HSE06 predicts that anti-La2O3-type Mg3N2 has a ΔH_f of -0.65 eV atom⁻¹. As measured, Mg3N2 (cubic, Ia-3) has a formation enthalpy of -461 kJ/mol.
PET-MAD-S 1.6+D3(BJ) (machine-learned potential) gives Cs3LiPd2H4 in Amm2 a ΔH_f of -0.19 eV atom⁻¹.
LDA predicts that trigonal ZrSnPt3Se10 in P3m1 (remark: doubtful: it includes the strain energy of another functional's geometry) has a ΔH_f of -0.58 eV atom⁻¹.
SevenNet-0 (machine-learned potential) predicts that tetragonal Na2Sc2As2O in I4/mmm (remark: doubtful: it includes the strain energy of another functional's geometry) has a ΔH_f of -1.51 eV atom⁻¹.
PET-OMat-S (machine-learned potential) predicts that tetragonal Y2AgZn4Ga3 in P-4m2 has a ΔH_f of -0.40 eV atom⁻¹.
HSE06+D3(BJ) predicts that monoclinic HfZr2VTe8 in P2/m has a ΔH_f of -0.90 eV atom⁻¹.
r2SCAN predicts that tetragonal CrAu4 in I4/m (remark: doubtful: it includes the strain energy of another functional's geometry) has a ΔH_f of -0.04 eV atom⁻¹.
r2SCAN+D3(BJ) predicts that trigonal WTi2S2Te4 in P3m1 has a ΔH_f of -0.63 eV atom⁻¹.
MACE-MPA-0 (machine-learned potential) predicts that monoclinic PbBi2O4 in C2/m has a ΔH_f of -1.23 eV atom⁻¹.
PBEsol gives orthorhombic Ti2TaVGe2 in Immm a ΔH_f of -0.60 eV atom⁻¹.
PET-OMat-S (machine-learned potential) predicts that orthorhombic HfNiGe in Pnma has a ΔH_f of -0.72 eV atom⁻¹.
PBEsol predicts that Pt2Ni3CoAl6 in Amm2 has a ΔH_f of -0.73 eV atom⁻¹.
r2SCAN+D3(BJ) gives rhombohedral KHCl2 in R-3m a ΔH_f of -1.45 eV atom⁻¹.
RPA@r2SCAN predicts that rhombohedral BaZrN2 in R-3m has a ΔH_f of -1.25 eV atom⁻¹.
RPA@r2SCAN gives hexagonal Cu2Ag in P63/mmc a ΔH_f of 0.14 eV atom⁻¹.
LDA predicts that trigonal SrMn2Te3 in P-3m1 (remark: not the ground state; doubtful: it includes the strain energy of another functional's geometry) has a ΔH_f of -0.22 eV atom⁻¹.
optPBE-vdW gives CsVF6 in F-43m a ΔH_f of -2.98 eV atom⁻¹.
PBEsol gives NiPtSe2 in Pnnm a ΔH_f of -0.16 eV atom⁻¹.
rev-vdW-DF2 gives rhombohedral CdIn2S4 in R3m a ΔH_f of -0.60 eV atom⁻¹.
r2SCAN predicts that cubic TiMnIrSn in F-43m has a ΔH_f of -0.39 eV atom⁻¹.
PET-OMat-S+D3(BJ) (machine-learned potential) predicts that Ba4Au2AsP in P2/m has a ΔH_f of -0.84 eV atom⁻¹.
MACE-MPA-0 (machine-learned potential) gives Sr2PdLiAs2 in Pmma a ΔH_f of -0.95 eV atom⁻¹.
MS2 predicts that rhombohedral CdMg3S2Te2 in R3m (remark: doubtful: it includes the strain energy of another functional's geometry) has a ΔH_f of -1.04 eV atom⁻¹.
PBEsol gives CdZn3Te4 in P-4m2 a ΔH_f of -0.39 eV atom⁻¹.
WC predicts that rhombohedral ZnIn2GeO6 in R3 (remark: doubtful: it includes the strain energy of another functional's geometry) has a ΔH_f of -1.61 eV atom⁻¹.
SCAN predicts that hexagonal Ni5Si in P-62m (remark: doubtful: it includes the strain energy of another functional's geometry) has a ΔH_f of -0.25 eV atom⁻¹.
r2SCAN+rVV10 gives tetragonal TaZn in P4/nmm (remark: doubtful: it includes the strain energy of another functional's geometry) a ΔH_f of 0.19 eV atom⁻¹.
MS0 gives hexagonal AmCl3 in P63/m a ΔH_f of -2.07 eV atom⁻¹. Measurements on it find a formation enthalpy of -978 kJ/mol (solution calorimetry).
PET-OMat-S (machine-learned potential) predicts that Cd2Zn3S2Se3 in Imm2 has a ΔH_f of -0.69 eV atom⁻¹.
HSE06 predicts that tetragonal Ni2InSn3 in P42/mcm (remark: doubtful: it includes the strain energy of another functional's geometry) has a ΔH_f of -0.22 eV atom⁻¹.
SevenNet-l3i5 (machine-learned potential) predicts that orthorhombic Mo2WCo5Ni4 in Pmm2 has a ΔH_f of -0.05 eV atom⁻¹.
HSE06 predicts that rhombohedral Na3VSSe3 in R3m has a ΔH_f of -1.04 eV atom⁻¹.